First-principles data

At the DFT (PBEsol) level, LaIrSb (P6_3/mmc) (in the LaNiSb lattice) shows a ρ0λ along c of 10.34 10⁻¹⁶ Ω m². At the DFT (PBEsol) level, BeHg6Te7 (R3m) shows a lowest zone-centre optic mode frequency (negative when imaginary) of 14.27 cm⁻¹. According to DFT-LDA, Cd2Zn2S3Se (R3m) has a c13 of 47.87 GPa, a c33 of 124.5 GPa, a c44 of 20.33 GPa, a polycrystalline Poisson's ratio ν (Hill average) of 0.346, a polycrystalline longitudinal sound velocity of 4.532 km/s and a S-wave velocity of the polycrystalline material of 2.200 km/s. At the DFT (PBEsol) level, MgZr3N (Pmmm) (-2.4% biaxial strain in the (100) plane) (remark: without LO-TO splitting) shows a highest phonon wavenumber at q = 0 (without LO–TO splitting) of 646 cm⁻¹. At the r²SCAN+D3(BJ) level, KLi5Bi2 (P3m1) shows an atomic volume of 25.3 A^3/atom. At the HSE06 hybrid DFT level, zinc-blende cadmium(II) oxide shows a calculated bandgap energy of 1.00 eV. Measurements on CdO (Fm-3m) find an optical gap of 2.5 eV. At the PET-OMat-S (machine-learned potential) level, Cd8S3SeTe4 (P3m1) shows a c44 of 11.65 GPa, a polycrystalline Poisson's ratio ν (Hill average) of 0.349, a polycrystalline longitudinal sound velocity of 3.363 km/s, a S-wave velocity of the polycrystalline material of 1.618 km/s and a Debye temperature from elastic constants of 171.4 K. According to PET-MAD-S 1.6 (machine-learned potential), Ag4Si (Cmmm) has a lowest zone-centre optic mode frequency (negative when imaginary) of 76.64 cm⁻¹. At the HISS level, VNi (Cmmm) (on the lattice of VRh) shows a lowest zone-centre optic mode frequency (negative when imaginary) of -181.4 cm⁻¹. According to PBEsol+D3, Sr2CaSbBr2Cl (P4/mmm) (remark: doubtful: the cell and its end members may not have kept one structure) has an energy relative to the composition-weighted average of Sr2CaSbBr3 and Sr2CaSbCl3 in their P4/mmm forms of 0.327 meV per atom. At the DFT (PBEsol) level, MnMoAl (P4/nmm) shows a ΔHf of -0.11 eV atom⁻¹. According to DFT (PBEsol), TiMo2Ru (Immm) has an atomic volume of 14.8 A^3/atom. At the HSE06 hybrid DFT level, Si2SnGe (Cc) shows a calculated lowest direct band-gap energy E_dir of 1.052 eV. At the PBEsol+DMFT level, ScHfRuCo (F-43m) shows a maximum PM-phase persistent d-shell moment of 0.240 Bohr magnetons, a maximum instantaneous local moment of a d shell of 1.442 Bohr magnetons and a mass enhancement m*/m of 1.379. At the optPBE-vdW level, orthorhombic SiS2 (Ibam) shows a lowest zone-centre optic mode frequency (negative when imaginary) of 78.47 cm⁻¹. At the vdW-DF2 level, RhPd (P4/mmm) shows an atomic volume of 16.3 A^3/atom. According to DFT (PBEsol), In5AlP4As2 (P3m1) ((0001) in-plane biaxial strain of +2.4%, no out-of-plane cell relaxation) has a calculated lowest direct band-gap energy E_dir of 0.266 eV. According to PET-MAD-S 1.6 (machine-learned potential), VNbMoP3 (R3) has a VRH shear modulus G of 127.2 GPa, a Young's modulus E in the Hill approximation of 309.5 GPa, a c11 of 288.2 GPa, a c12 of 95.89 GPa, a c13 of 119.2 GPa and a c33 of 426.1 GPa. According to r2SCAN meta-GGA, β-tin has an atomic volume of 27.6 A^3/atom. In the lab, Sn (I41/amd) shows a volume of 27.05 Å³/atom (diffraction). According to DFT (PBEsol), monoclinic nickel diphosphide (C2/c) (ε_biax = +1.5% in the (010) plane) has an atomic volume of 14.5 A^3/atom. Experimentally, unstrained NiP2 (C2/c) has a volume of 14.50 Å³/atom (diffraction). At the r2SCAN meta-GGA level, CrFeCoSi (F-43m) (remark: without LO-TO splitting) shows a highest phonon wavenumber at q = 0 (without LO–TO splitting) of 337 cm⁻¹. According to DFT (PBEsol), TaPt (Cmcm) (+1.5% biaxial strain in the (010) plane) has a DOS near EF (about ±0.2 eV) of 0.887 states/eV per atom, an average Fermi velocity of 3.417 10⁵ m/s, an elastic strain energy of 8.706 meV per atom and a ⟨σ∥⟩ (tension positive) of 5.582 GPa. At the r²SCAN+rVV10+SOC level, Si5Ge3Sn2 (R3m) shows an atomic volume of 23.4 A^3/atom. According to r²SCAN+D3(BJ)-ATM, RbK2TaSe4 (I-42m) has a hole effective mass mh* harmonically averaged over directions of 1.317 m_e and a highest Γ-point phonon frequency of the simulation cell of 275.2 cm⁻¹. According to r²SCAN+SOC, TiV4AlC2 (P-6m2) has an atomic volume of 12.1 A^3/atom. According to HSE06 hybrid DFT, YZr2Rh3 (P4/mmm) has a lowest zone-centre optic mode frequency (negative when imaginary) of 54.14 cm⁻¹. At the G0W0+BSE level, LaYO3 (P-3m1) (at 2.5 GPa) shows a refractive index n at 589 nm with electron-hole interaction of 2.159. According to LC-ωPBE, zinc-blende SiGe (F-43m) (ε_biax = +2.4% in the (111) plane) has a calculated lowest direct band-gap energy E_dir of 7.135 eV, an elastic strain energy of 18.03 meV per atom and a ⟨σ∥⟩ (tension positive) of 5.927 GPa. According to PET-MAD-S 1.6 (machine-learned potential), LaAuGa2 (R-3m) has a lowest zone-centre optic mode frequency (negative when imaginary) of 74.95 cm⁻¹. At the SCAN level, Ti3Ge4Si2 (C222) shows a DOS near EF (about ±0.2 eV) of 0.416 states/eV per atom. According to PET-OMat-S (machine-learned potential), LaCuAlSi2 (I4mm) has a lowest zone-centre optic mode frequency (negative when imaginary) of 97.71 cm⁻¹. At the DFT (PBEsol) level, Cd3ZnSeTe3 (R3m) shows a ΔHf of -0.42 eV atom⁻¹.